hexagonal HfMoN2 (No. 187), vanadium substitutional on Mo, 25% V-doped | DFT (PBEsol) | lattice constant a 2.960 angstrom | c 5.473 angstrom | average distance from the impurity site to the 6 nearest atoms 2.121 angstrom | relative change in volume per atom -1.554 %
hexagonal HfReS2Se2 (No. 187) | PBE+D3(BJ) | lattice constant a 3.424 angstrom | c 12.15 angstrom
rhombohedral Sc2GaAlO6 (No. 146) | DFT (PBEsol) | lattice constant a 5.103 angstrom | c 13.74 angstrom
monoclinic Sc3Ga2N5 (No. 12) | DFT (PBEsol) | lattice constant a 9.690 angstrom | lattice parameter b 4.438 angstrom | c 6.796 angstrom | density 5.402 g cm⁻³ | ⟨d_NN⟩ 2.114 angstrom | conventional-cell β 133.6 °
tetragonal ThAgPO (No. 129) | r2SCAN meta-GGA | lattice constant a 3.973 angstrom | c 8.842 angstrom | density 9.206 g cm⁻³ | ⟨d_NN⟩ 2.535 angstrom | minimum distance between any two atoms 2.405 angstrom; vs observed: a = 3.961, c = 8.778 Å
YHg (Pm-3m) | DFT (PBE) | lattice constant a 3.726 angstrom | density 9.292 g cm⁻³ | ⟨d_NN⟩ 3.227 angstrom | mean interatomic distance between mercury and its 8 nearest neighbouring atoms 3.227 angstrom; vs observed: a = 3.68 Å (diffraction)
PbSb2O6 (P-31m) | DFT (PBEsol) | lattice constant a 5.316 angstrom | c 5.364 angstrom | density 6.916 g cm⁻³ | ⟨d_NN⟩ 2.063 angstrom | mean interatomic distance between antimony and its 6 nearest neighbouring atoms 2.001 angstrom; vs observed: a = 5.298, c = 5.375 Å (hexagonal, X-ray diffraction)
Hg6S3Se2Te (P3m1) | DFT (PBE) | lattice constant a 4.380 angstrom | c 21.54 angstrom
FeAl2F9 (P-3m1), Sn substituting for Al, 16.7% Sn | DFT (PBE) | lattice constant a 5.366 angstrom | c 6.623 angstrom | average distance from the impurity site to the 6 nearest atoms 1.969 angstrom | relative change in volume per atom 4.769 %
tetragonal MoWO6 (No. 99), Ta substitutional on W, on 1 of 4 sublattice sites | DFT (PBEsol) | lattice constant a 5.330 angstrom | c 3.961 angstrom | average distance from the impurity site to the 5 nearest atoms 1.937 angstrom | relative change in volume per atom 0.900 %
cubic Hf3ZrN4 (No. 221) | r2SCAN meta-GGA | lattice constant a 4.531 angstrom
diamond (carbon) | DFT (PBE) | lattice constant a 3.568 angstrom | density 3.512 g cm⁻³ | ⟨d_NN⟩ 1.545 angstrom | mean interatomic distance between carbon and its 4 nearest neighbouring atoms 1.545 angstrom; vs observed: a = 3.567 Å (diamond, 300 K), density 3515 kg/m³ (diamond, CVD diamond)